| formula | symmetry | system | theory | remark | result | measured |
|---|---|---|---|---|---|---|
| Fe2CuCo2NiGa2 | P-4m2, #115 | - | SevenNet-l3i5 (machine-learned potential) | without LO-TO splitting | highest phonon wavenumber at q = 0 (without LO–TO splitting) 261 cm^-1 | - |
| Cd5Hg3Se6Te2 | R3m | +0.75% uniaxial strain along [1-100] | r2SCAN meta-GGA | - | strain-induced change in total energy 0.181 meV atom⁻¹; uniaxial tensile stress (negative in compression) 0.279 GPa | - |
| Sc3Au4 | I4/mmm, #139 | - | r2SCAN meta-GGA | - | volume per atom 19 Å^3/atom | - |
| C4H9PO4Te | Pc, #7 | - | r2SCAN+D3(BJ) | - | hole effective mass (harmonic mean over directions) 1.439 m0 | - |
| Al4CO4 | Cmc21, #36 | under uniaxial strain of +1% in the [100] direction | HSE06 hybrid DFT | - | volume per atom 12 Å^3/atom | unstrained Al4CO4 (Cmc21): volume = 12.46 Å³/atom (diffraction) |
| ScPt2Pb | Cmcm, #63 | - | mBEEF | - | DOS near EF (about ±0.2 eV) 0.456 states/eV per atom | - |
| RePt2SSe5 | P3m1, #156 | - | r2SCAN+rVV10 | doubtful | elastic stiffness coefficient c44 22.53 GPa; VRH Poisson's ratio 0.220 | - |
| CdZnGeSe4 | I-4, #82 | (001)-plane biaxial strain: -3% | r2SCAN meta-GGA | - | strain-induced change in total energy 12.35 meV atom⁻¹; avg. in-plane stress (+ = tension) -2.652 GPa | - |
| Bi2O2Se | I4/mmm | +1.5% uniaxial strain along [100] | LAK | - | theoretical min. direct gap 1.551 eV | - |
| Pt3Au7 | Amm2 | - | EAM (force field) | - | bulk modulus B0 181 GPa | - |
| C18H10Cl2P2 | P21/c, #14 | - | DFT-LDA | - | me* 3.06 m0 | - |
| beta-MoB | - | +1% (100) biaxial strain, out-of-plane dimension fixed | HSE06 hybrid DFT | - | DOS near EF (about ±0.2 eV) 0.349 states/eV per atom; mean Fermi velocity ⟨vF⟩ 7.206 10⁵ m/s; strain-induced change in total energy 5.061 meV atom⁻¹; avg. in-plane stress (+ = tension) 7.839 GPa | - |